{"compound": "CoCuSn2", "space_group": "P-3m1, no. 164", "system": "(11-20) in-plane biaxial strain of -0.8%", "method": "PBE", "density of states within about 0.2 eV of the Fermi level [states/eV per atom]": 0.617, "mean Fermi velocity [10⁵ m/s]": 5.596, "energy relative to the unstrained cell [meV/atom]": 0.951, "mean in-plane stress, positive in tension [GPa]": -1.085}
{"compound": "ZrTe2 (zirconium ditelluride)", "system": "two-dimensional structure, uniaxial strain ε_xx = +1%, x ∥ shortest lattice vector", "method": "PBE", "density of states within about 0.2 eV of the Fermi level [states/eV per atom]": 0.323}
{"compound": "BPt5", "space_group": "I4/mmm, no. 139", "method": "PBE", "density of states within about 0.2 eV of the Fermi level [states/eV per atom]": 0.666}
{"compound": "Ti (titanium)", "space_group": "Im-3m, no. 229", "method": "optB86b-vdW", "density of states within about 0.2 eV of the Fermi level [states/eV per atom]": 2.197, "mean Fermi velocity [10⁵ m/s]": 3.044, "elastic constant C11 [GPa]": 99.62, "elastic constant C12 [GPa]": 119.3, "elastic constant C44 [GPa]": 38.29}
{"compound": "AlInMnNi", "space_group": "P4/mmm", "system": "+1% biaxial strain in the (001) plane", "method": "WC", "density of states within about 0.2 eV of the Fermi level [states/eV per atom]": 0.587, "spin polarisation near the Fermi level [%]": -0.30, "largest spin moment on one atom [μB]": 2.797}
{"compound": "ZrN (zirconium nitride)", "space_group": "P63/mmc, no. 194", "method": "PBEsol", "density of states within about 0.2 eV of the Fermi level [states/eV per atom]": 0.370, "mean Fermi velocity [10⁵ m/s]": 4.649}
{"compound": "GaAl2", "space_group": "P-3m1", "method": "BLYP", "density of states within about 0.2 eV of the Fermi level [states/eV per atom]": 0.405, "mean Fermi velocity [10⁵ m/s]": 13.21}
{"compound": "WHfS3Te", "space_group": "P3m1", "system": "at 1 GPa", "method": "LDA", "density of states within about 0.2 eV of the Fermi level [states/eV per atom]": 0.426}
{"compound": "ordered Zr0.5Hf0.5N", "space_group": "P4/mmm, no. 123", "method": "revTPSS", "density of states within about 0.2 eV of the Fermi level [states/eV per atom]": 0.311, "mean Fermi velocity [10⁵ m/s]": 10.05}
{"compound": "AsTe3", "space_group": "R3m, no. 160", "method": "PBEsol", "density of states within about 0.2 eV of the Fermi level [states/eV per atom]": 0.596}
{"compound": "CGe2NbSi2", "space_group": "Imm2, no. 44", "method": "PBEsol", "density of states within about 0.2 eV of the Fermi level [states/eV per atom]": 0.377}
{"compound": "B19 WIr", "space_group": "Pmma", "system": "+2.25% shear strain between [001] and [010]", "method": "LDA", "density of states within about 0.2 eV of the Fermi level [states/eV per atom]": 0.626, "mean Fermi velocity [10⁵ m/s]": 5.720}
{"compound": "LiAg7", "space_group": "Fm-3m", "method": "PBEsol", "density of states within about 0.2 eV of the Fermi level [states/eV per atom]": 0.293, "shear modulus (Hill average) [GPa]": 36.64, "Young's modulus (Hill average) [GPa]": 98.18, "elastic constant C11 [GPa]": 128.7, "elastic constant C12 [GPa]": 88.88, "elastic constant C44 [GPa]": 55.04}
{"compound": "Ti4Ru5Ni", "space_group": "P4/mmm", "method": "optB88-vdW", "density of states within about 0.2 eV of the Fermi level [states/eV per atom]": 0.911, "spin polarisation near the Fermi level [%]": -5.50}
{"compound": "Al4Ba", "space_group": "I4/mmm, no. 139", "method": "PBE", "density of states within about 0.2 eV of the Fermi level [states/eV per atom]": 0.265}
{"compound": "Cu5Pt", "space_group": "R-3m, no. 166", "method": "LDA", "density of states within about 0.2 eV of the Fermi level [states/eV per atom]": 0.439}
{"compound": "NiCo2Ge2", "space_group": "P3m1", "method": "WC", "density of states within about 0.2 eV of the Fermi level [states/eV per atom]": 0.826}
{"compound": "alpha′-Ag3In", "space_group": "Pm-3m", "method": "PBE", "density of states within about 0.2 eV of the Fermi level [states/eV per atom]": 0.308, "shear modulus (Hill average) [GPa]": 20.97, "Young's modulus (Hill average) [GPa]": 57.82, "energy relative to the P-6m2 structure [meV/atom]": -69.56, "Poisson's ratio (Hill average)": 0.378, "longitudinal speed of sound in a polycrystal [km/s]": 3.344, "expt.": "Ag3In (alloy, P63/mmc): Young's modulus 82.3 GPa (303 K, nanoindentation)"}
{"compound": "BaIn4Ga3", "space_group": "P4/mmm", "method": "PBE", "density of states within about 0.2 eV of the Fermi level [states/eV per atom]": 0.353}
{"compound": "PtW2", "space_group": "Fm-3m, no. 225", "system": "same cell size and shape as W2Ni", "method": "r²SCAN", "density of states within about 0.2 eV of the Fermi level [states/eV per atom]": 0.876, "mean Fermi velocity [10⁵ m/s]": 5.617}
{"compound": "NbPS", "space_group": "Immm", "method": "PBEsol", "density of states within about 0.2 eV of the Fermi level [states/eV per atom]": 0.598}
{"compound": "AuMn", "space_group": "Pm-3m, no. 221", "method": "SCAN", "remark": "not the ground state", "density of states within about 0.2 eV of the Fermi level [states/eV per atom]": 0.400, "mean Fermi velocity [10⁵ m/s]": 9.557, "spin polarisation near the Fermi level [%]": -30.99, "largest spin moment on one atom [μB]": 4.026, "expt.": "AuMn (body-centred tetragonal, c/a < 1, P4/mmm): ordered moment 4.2 μB (for Mn)"}
{"compound": "AuCdSn2", "space_group": "P-3m1, no. 164", "method": "PBE", "density of states within about 0.2 eV of the Fermi level [states/eV per atom]": 0.370, "mean Fermi velocity [10⁵ m/s]": 8.307}
{"compound": "AlAsBN", "space_group": "P3m1, no. 156", "method": "r²SCAN+rVV10", "remark": "doubtful", "density of states within about 0.2 eV of the Fermi level [states/eV per atom]": 0.159}
{"compound": "L12 GaPt3", "system": "same cell size and shape as Pt3Al", "method": "PBE", "density of states within about 0.2 eV of the Fermi level [states/eV per atom]": 0.636, "mean Fermi velocity [10⁵ m/s]": 3.441}
{"compound": "TaW6", "space_group": "I4/mmm, no. 139", "system": "(001) in-plane biaxial strain of -0.75%", "method": "PBE", "remark": "doubtful", "density of states within about 0.2 eV of the Fermi level [states/eV per atom]": 0.349}
{"compound": "Hg2O (mercury(I) oxide)", "space_group": "Pn-3m, no. 224", "method": "r²SCAN", "remark": "doubtful", "density of states within about 0.2 eV of the Fermi level [states/eV per atom]": 0.260}
{"compound": "CoMnNiPd", "space_group": "Pmm2, no. 25", "method": "PBEsol", "density of states within about 0.2 eV of the Fermi level [states/eV per atom]": 0.862, "mean Fermi velocity [10⁵ m/s]": 2.622, "spin polarisation near the Fermi level [%]": -40.20, "largest spin moment on one atom [μB]": 3.323}
{"compound": "FeMgO3", "space_group": "R-3, no. 148", "system": "(0001) in-plane biaxial strain of +4.5%", "method": "BLYP", "density of states within about 0.2 eV of the Fermi level [states/eV per atom]": 0.603, "spin polarisation near the Fermi level [%]": -100, "largest spin moment on one atom [μB]": 1.645}
{"compound": "MoN2Nb", "space_group": "R-3m, no. 166", "system": "same cell size and shape as ZrMoN2", "method": "PBE", "density of states within about 0.2 eV of the Fermi level [states/eV per atom]": 0.758, "mean Fermi velocity [10⁵ m/s]": 4.880}
{"compound": "ordered W0.75Mo0.25", "space_group": "P2/m, no. 10", "method": "WC", "density of states within about 0.2 eV of the Fermi level [states/eV per atom]": 0.474, "mean Fermi velocity [10⁵ m/s]": 7.573}
{"compound": "CoFe", "space_group": "R-3m, no. 166", "method": "r²SCAN", "density of states within about 0.2 eV of the Fermi level [states/eV per atom]": 0.747, "mean Fermi velocity [10⁵ m/s]": 3.631, "spin polarisation near the Fermi level [%]": -66.89, "largest spin moment on one atom [μB]": 2.753, "expt.": "Fe0.5Co0.5 (alloy): ordered moment 2.9 μB (for Fe, neutron diffraction)"}